We ran DFT-r2SCAN on Pt3 Ta1 (No. 221) and found that its mean atomic volume is 16 Å^3/atom. In experiments on Pt3 Ta1 (Pmmn), the volume is 15.39 Å³/atom (diffraction).
We ran DFT-r2SCAN on LiY2Ti2O5S2 (Immm) and found that its crystal density is 4.21 g cm⁻³, its formation energy ΔEcp relative to the most competing phases is 46 meV per atom, its atomisation energy per atom is 6.29 eV per atom and its N(EF) is 0.15 per eV per atom.